First-principles data

* Cu$_{7}$InO$_{4}$ (C2/m), under biaxial strain of -1% in the (001) plane: DFT-r2SCAN lowest Γ-point phonon frequency excluding acoustic modes (imaginary reported as negative) 33.21 cm^-1
* tellurium diiodide (TeI$_{2}$) (P4$_{2}$/mnm): PBE0 calculated band gap E$_{g}$ 2.00 eV
* HfGeN$_{2}$ (P4/mmm): DFT-PBEsol lowest Γ-point phonon frequency excluding acoustic modes (imaginary reported as negative) -133.2 cm^-1
* Ga$_{4}$P$_{2}$SbAs (Cm), under biaxial strain of +1.2% in the (001) plane: DFT-PBEsol longest P–X distance (X = first-shell neighbor) 2.445 Å, ε$_{⊥}$ (normal to the (001) plane) -0.872 %
* TiGe$_{2}$O$_{6}$ (C2), [001] axis strained uniaxially by +3%: GLLB-SC (remark: doubtful) hole conductivity effective mass (directional harmonic mean) 5.840 mₑ
* Ni2In3 (P-3m1): MACE-MPA-0 (machine-learned potential) volume per atom 18.3 Å^3/atom [experiment: volume 17.65 Å³/atom (diffraction)]
* titanium aluminide (TiAl) (P-6m2): DFT-PBEsol total magnetic moment per atom 0.00 μ_B/atom
* Al$_{3}$Ga$_{2}$N$_{4}$As (R3m): MACE-MPA-0 (machine-learned potential) ΔH$_{f}$ -0.82 eV atom⁻¹
* HFeO$_{2}$ (P-1), external pressure of 4 GPa: PET-OMat-S (machine-learned potential) volume per atom 8.9 Å^3/atom [experiment: HFeO2 (Cmc21) at ambient pressure: volume 9.31 Å³/atom (diffraction)]
* ordered MoS$_{1.5}$Se$_{0.5}$, two-dimensional crystal, uniaxially strained by -0.75% along a shortest lattice vector: PET-OMat-S (machine-learned potential) energy difference ΔE with respect to the unstrained lattice 0.591 meV atom⁻¹, uniaxial stress as force per unit width (positive for tension) -0.855 N/m
* alpha-SnCN$_{2}$H$_{5}$I$_{3}$ (Amm2), uniaxial ε_[010] = +3%, ε$_{⊥}$ = 0: PBEsol+D3(BJ) electron band mass 0.21 mₑ
* BST50 (BaSrTi$_{2}$O$_{6}$) (P4/mmm), [001] axis strained uniaxially by -0.5%: r2SCAN+D3(BJ) volume per atom 12.2 Å^3/atom
* NiFe$_{5}$ (Cmmm), under biaxial strain of -0.75% in the (001) plane: DFT-PBE a-axis lattice constant 4.012 Å, lattice constant b 8.581 Å, unit cell dimension c 4.071 Å, ρ 8.008 g cm⁻³, ⟨d$_{NN}$⟩ 2.461 Å, shortest bond length from Ni to its first coordination sphere 2.465 Å
* TiHf$_{2}$N$_{3}$ (C2/m), [001] axis strained uniaxially by +3.6%: PET-OMAD-S (machine-learned potential) energy difference ΔE with respect to the unstrained lattice 14.41 meV atom⁻¹, uniaxial tensile stress (negative in compression) 11.60 GPa
* Sn$_{2}$Zn$_{3}$MgSi$_{2}$N$_{8}$ (C2): DFT-PBE electron band mass 0.19 mₑ
* Mg2Pb (Fm-3m), -1% uniaxial strain along [110]: r2SCAN+D3(BJ) energy difference ΔE with respect to the unstrained lattice 0.666 meV atom⁻¹, uniaxial tensile stress (negative in compression) -0.797 GPa
* Ge$_{2}$PtS$_{3}$Se$_{3}$, two-dimensional crystal, +1% in-plane biaxial strain: DFT-PBE ⟨d$_{NN}$⟩ 2.456 Å, thickness excluding van der Waals radii 3.057 Å, shortest bond length from Ge to its first coordination sphere 2.421 Å, longest Ge–X distance (X = first-shell neighbor) 2.590 Å
* Al$_{2}$Ga$_{3}$InN$_{6}$ (P3m1): DFT-PBE (remark: doubtful: it includes the strain energy of another functional's geometry) ΔH$_{f}$ -0.65 eV atom⁻¹
* Al$_{4}$Te$_{2}$SeS (P3m1): PBE0 calculated direct band gap 2.807 eV
* Sn5SiGe6 (P31m), +1.5% shear strain between [1-100] and [11-20]: DFT-HSE06 (remark: doubtful: the step to a band edge, which was taken from another method's bands, may not hold here) calculated band gap E$_{g}$ 0.00 eV
* GeSi2O6 (C222), +2% uniaxial strain along [001]: DFT-PBEsol volume per atom 14.7 Å^3/atom
* ordered Sn$_{0.25}$Si$_{0.75}$ (P3m1): DFT-PBE (remark: without LO-TO splitting) highest optical phonon frequency at Γ 454 cm^-1
* ordered GaTe$_{0.5}$Se$_{0.5}$ (Cm), shear strain of +1.5% between the [100] and [010] directions: LDA+SOC electronic density of states near the Fermi level (within about 0.2 eV) 0.023 states/eV per atom
* GaInCu$_{2}$O$_{4}$ (P-3m1), [0001] axis strained uniaxially by +1.5%: MACE-MPA-0+D3(BJ) (machine-learned potential) lowest Γ-point phonon frequency excluding acoustic modes (imaginary reported as negative) 45.03 cm^-1
* Cu$_{2}$Zn (I4/mmm), under biaxial strain of +2% in the (001) plane: DFT-r2SCAN electronic density of states near the Fermi level (within about 0.2 eV) 0.279 states/eV per atom, average v$_{F}$ 12.15 10⁵ m/s, half-trace of the in-plane stress tensor (compression negative) 0.529 GPa
* RhPtAl2 (P4/mmm), -0.75% biaxial strain in the (001) plane: DFT-PBEsol volume per atom 13.6 Å^3/atom
* platinum disulfide (PtS$_{2}$), two-dimensional crystal: DFT-PBEsol calculated direct band gap 1.920 eV
* Al$_{3}$B$_{5}$N$_{8}$ (Pmm2), external pressure of 3 GPa: vdW-DF-cx calculated band gap E$_{g}$ 2.65 eV
* BaSrZr2O6 (Imm2), -3% biaxial strain in the (010) plane, other dimensions held: DFT-PBEsol half-trace of the in-plane stress tensor (compression negative) -14.21 GPa
* rhombohedral KNbO3 (R3m): DFT-PBE total (electronic + ionic) dielectric constant 27.5 [experiment: KNbO3 (perovskite, Amm2): static permittivity 700 (298 K)]
* strontium nitride bromide (Sr$_{2}$NBr) (R-3m): HSE06@PBE calculated direct band gap 2.967 eV
* ZnMg$_{2}$O$_{3}$ (P-3m1), uniaxial ε_[0001] = -3.6%, ε$_{⊥}$ = 0: SevenNet-l3i5+D3(BJ) (machine-learned potential) energy difference ΔE with respect to the unstrained lattice 11.40 meV atom⁻¹, uniaxial tensile stress (negative in compression) -10.90 GPa